Calculations on a two-dimensional (2D) nanosheet of ordered Hf₀.₅Zr₀.₅S₂ (C2/m, No. 12) (number of layers: 1) with PBE+D3(BJ) yield a ΔHf of -1.6 eV/atom.
With GGA-PBE, we obtain for ordered Y₃Ta₀.₅Nb₀.₅O₇ (C2/m, No. 12) a ΔHf of -3.4 eV/atom.
With revPBE+D3(BJ), we obtain for magnesium metasilicate (C2/m, No. 12) (remark: doubtful: it includes the strain energy of another functional's geometry) a ΔHf of -2.5 eV/atom. In experiments on MgSiO3 (enstatite, Pbca), the formation enthalpy is -1550 kJ/mol (298 K).
Calculations on LaSc₂BiO₆ (Pmm2, No. 25) with GGA-PBEsol yield a ΔHf of -3.0 eV/atom.
Calculations on LiBS2 (I-42d) with GGA-PBE yield a ΔHf of -0.8 eV/atom.
Calculations on LaY₂TaO₇ (Cmcm, No. 63) with r2SCAN meta-GGA yield a ΔHf of -3.8 eV/atom.
With SevenNet-l3i5 (machine-learned potential), we obtain for Co3Ge2 (P-6m2) a ΔHf of -0.1 eV/atom.
Calculations on K2NiF4-type dibarium stannate with vdW-DF-cx yield a ΔHf of -2.6 eV/atom.
With PET-OMat-S (machine-learned potential), we obtain for Co₃Zn₂ (P3m1, No. 156) a ΔHf of 0.0 eV/atom.
With r2SCAN meta-GGA, we obtain for cotunnite-type calcium dihydride (Pnma, No. 62) a ΔHf of -0.7 eV/atom. Experiment gives it a formation enthalpy of -181 kJ/mol.
Calculations on cinnabar-type cadmium(II) telluride with r2SCAN meta-GGA yield a ΔHf of -0.5 eV/atom. When CdTe (F-43m) is measured, the formation enthalpy is -101 kJ/mol (metal solution calorimetry).
Calculations on Gd₈O₈SeS₃ (P-3m1, No. 164) with GGA-PBE yield a ΔHf of -3.1 eV/atom.
Calculations on 6H-ZnS (P63mc) with GGA-PBEsol yield a ΔHf of -0.8 eV/atom. As measured, ZnS (zincblende, F-43m) has a formation enthalpy of -206 kJ/mol (298.15 K).
Calculations on palladium diphosphide (C2/c, No. 15) with DFT-LDA yield a ΔHf of -0.5 eV/atom.
Calculations on a two-dimensional (2D) nanosheet of ordered Bi₂S₁.₅Te₁.₅ (C2/m, No. 12) (number of layers: 1) with PBE+D3(BJ) yield a ΔHf of -0.2 eV/atom.
With SCAN, we obtain for ordered Na₀.₅Li₀.₅TaO₃ (R3, No. 146) (remark: doubtful: it includes the strain energy of another functional's geometry) a ΔHf of -2.9 eV/atom.
With PET-OMat-S+D3(BJ) (machine-learned potential), we obtain for PbSiAs₂ (R3m, No. 160) a ΔHf of 0.1 eV/atom.
Calculations on orthorhombic barium dichloride with GGA-PBE yield a ΔHf of -2.6 eV/atom. When it is measured, the formation enthalpy is -205.6 kcal/mol (298 K).
Calculations on ordered In₀.₅GaAl₀.₅O₃ (R3, No. 146) with GGA-PBEsol yield a ΔHf of -2.1 eV/atom.
Calculations on Cd₂PCl (R3m, No. 160) with BLYP (remark: doubtful: it includes the strain energy of another functional's geometry) yield a ΔHf of -0.5 eV/atom.
With GGA-PBEsol, we obtain for AlB2-type hafnium diboride a ΔHf of -1.1 eV/atom. As measured, it has a formation enthalpy of -80 kcal/mol (298 K).
Calculations on CsLiS (P6₃/mmc, No. 194) with PET-OMAD-S (machine-learned potential) yield a ΔHf of -1.2 eV/atom.
With SevenNet-l3i5 (machine-learned potential), we obtain for SnHf₃O₈ (Immm, No. 71) a ΔHf of -3.0 eV/atom.
Calculations on Li₂N₂S₃O₃ (C2, No. 5) with r2SCAN meta-GGA (remark: doubtful: it includes the strain energy of another functional's geometry) yield a ΔHf of -0.4 eV/atom.
Calculations on In3GaTe2Se2 (C2) with r2SCAN meta-GGA (remark: doubtful: it includes the strain energy of another functional's geometry) yield a ΔHf of -0.4 eV/atom.
With PET-OMAD-S (machine-learned potential), we obtain for ZnInGaTe₄ (I-4, No. 82) a ΔHf of -0.3 eV/atom.
Calculations on WC-type molybdenum monophosphide with GGA-PBEsol yield a ΔHf of -0.8 eV/atom.
With GGA-PBE, we obtain for K₂AgAuO₄ (P-1, No. 2) a ΔHf of -0.7 eV/atom.
Calculations on ordered Na₀.₅Li₀.₅Ta₀.₅Nb₀.₅O₃ (R3, No. 146) with GGA-PBEsol (remark: doubtful: it includes the strain energy of another functional's geometry) yield a ΔHf of -2.6 eV/atom.
Calculations on ordered Sn₀.₅Ge₀.₂₅Si₀.₂₅O₂ (C2, No. 5) with r2SCAN meta-GGA yield a ΔHf of -1.9 eV/atom.
With PBE+D3(BJ), we obtain for ordered WTiS₂.₅Te₁.₅ (Cm, No. 8) a ΔHf of -0.8 eV/atom.
Calculations on ordered PbGe₀.₅Si₀.₅O₄ (C2/m, No. 12) with r2SCAN meta-GGA yield a ΔHf of -1.5 eV/atom.